First-principles data

Task: estimate the HSE06 result for MoSeS in #164.
Answer: calculated Eg 1.31 eV
When MoSeS (P3m1) is measured, the optical gap is 1.68 eV (film, 1 layer, photoluminescence).

Q: What does r2SCAN+U give for CeNi(BO3)2 in R-3?
A: The modulus of elasticity in shear is 53 GPa and the Young's modulus is 143 GPa.

Q: What does r2SCAN give for Mg3(BO3)(OH)3 in P63/m?
A: The calculated Eg is 4.13 eV.

Q: What does r2SCAN give for Y₃Sb₂S in #164?
A: The magnetic moment per atom is 0.00 Bohr magnetons per atom.

Task: estimate the r2SCAN result for Ga₅Ru₆Np in #65.
Answer: atomic volume 14.3 A^3/atom

Task: estimate the r2SCAN result for Nb₂ZnBa₃O₉ in #65.
Answer: atomic volume 13.9 A^3/atom

Task: estimate the r2SCAN result for InB₃O₆ in #5.
Answer: surface V_O formation energy 4.36 eV

Q: What does r2SCAN+rVV10 give for MnKAs in #129?
A: The density ρ is 3.86 g cm⁻³ and the cohesive energy Ec is 3.17 eV atom⁻¹.

Q: What does r2SCAN give for Fe3Al4 in I4/mmm?
A: The modulus of elasticity in shear is 93 GPa and the Young's modulus is 228 GPa.

Task: estimate the r2SCAN result for the (210) surface of WCr2 in Fd-3m (no spin).
Answer: work function 4.31 eV

Q: What does r2SCAN+rVV10 give for ZnNi₈ in #71?
A: The calculated Eg is 0.00 eV.

Task: estimate the HSE06 result for BaSiP₂ in #122.
Answer: calculated Eg 1.51 eV

Task: estimate the r2SCAN result for the (120) surface of NiPd3S4 in P42/m (no spin) (remark: may be polar).
Answer: surface energy 0.96 J m-2

Q: What does r2SCAN give for WAl₂O₆ in #162?
A: The bulk elastic modulus is 270 GPa.

Task: estimate the r2SCAN result for a neutral O vacancy defect (v(O)) in Re₂FeO₈ in #12.
Answer: total magnetic moment change ΔM upon vacancy formation 0.00 μ_B

Q: What does optB86b-vdW give for Ni₂BiTe₂ in #194?
A: The formation energy is -0.17 eV atom⁻¹.

Task: estimate the HSE06 result for Mo₃Rb₂O₁₀ in #15.
Answer: formation energy -2.04 eV atom⁻¹

Q: What does G₀W₀@r2SCAN give for TiSn2O4 in P42/mbc?
A: The calculated Eg,dir − Eg (G0W0, no excitonic effects) is 0.04 eV.

Task: estimate the r2SCAN result for an interstitial Ga atom (Gaᵢ) in AlNi₆Ta in #194 (remark: with the framework broken).
Answer: binding energy of a single interstitial Ga atom -4.09 eV

Q: What does r2SCAN give for Ti₂GeSi₃ in #59?
A: The bulk elastic modulus is 129 GPa.

Q: What does G₀W₀@r2SCAN give for chalcopyrite MgSiP2 in I-42d (start: r²SCAN)?
A: The lowest direct r2SCAN+G0W0 bandgap is 2.31 eV and the difference between the direct and fundamental band gaps (G0W0 from r2SCAN) is 0.00 eV.
Measurements on it find a band gap of 2.34 eV (chalcopyrite, UV-vis-NIR transmittance).

Task: estimate the PBEsol result for CuY₃O in #63.
Answer: density ρ 5.86 g cm⁻³, formation energy ΔEcp relative to the most competing phases 4 meV per atom and density of states at the Fermi level 0.81 per eV per atom

Task: estimate the G0W0 with spin-orbit coupling result for CdMg₂Te₃ in #9.
Answer: calculated Eg 3.03 eV

Task: estimate the r2SCAN result for Mo₂Hg₂O₇ in #13.
Answer: atomic volume 15.2 A^3/atom

Task: estimate the PBEsol result for filled skutterudite Ru₄CeSb₁₂.
Answer: maximum atomic magnetic moment μ_max 0.39 μ_B, spontaneous magnetization 0.00 T and energy by which FM order is favored over the best competing order -1 meV per magnetic atom

Q: What does PBEsol give for FeLiP in #129?
A: The magnetic moment per atom is 0.00 Bohr magnetons per atom.

Q: What does HSE06 give for KH₂PO₄ in #2?
A: The calculated Eg is 7.26 eV.
In the lab, KH2PO4 (I-42d) shows a band gap of 6.95 eV (298 K).

Q: What does r2SCAN+rVV10 give for Zn₆Ba₅ in #65?
A: The crystal elongation from the Wulff construction is 1.05, the particle flatness (Wulff model) is 1.33, the Wulff area fraction of the main facet family is 37 %, the weighted surface energy of the Wulff shape is 0.54 J m-2, the E_form (5 nm NP) is -0.018 eV atom⁻¹ and the ECS sphericity is 0.91.

Task: estimate the PBEsol result for Zr₄CN₃ in #166.
Answer: modulus of elasticity in shear 168 GPa and Young's modulus 415 GPa

Q: What does r2SCAN+rVV10, harmonic give for Ga8Sb7N in F-43m?
A: The lowest optical phonon frequency ω_opt(Γ) in r2SCAN (< 0 if imaginary) is 40 1/cm, the r2SCAN maximum zone-center phonon frequency without the nonanalytic correction is 370 1/cm, the lowest r2SCAN phonon frequency at zone-boundary points q = G/2 (negative if imaginary) is 35 1/cm, the r2SCAN most negative phonon frequency (0 if no imaginary modes) is 0 1/cm, the maximum phonon energy ħω_max (r²SCAN) is 376 1/cm and the first moment of the normalized r2SCAN phonon density of states is 156 1/cm.

Q: What does HSE06 give for Y₂S₃ in #166?
A: The calculated Eg is 3.13 eV.
Measurements on Y2S3 (monoclinic, P21/m) find a band gap of 2.58 eV.

Q: What does r2SCAN give for W₂Ti₂C₃ in #166?
A: The modulus of elasticity in shear is 172 GPa and the Young's modulus is 433 GPa.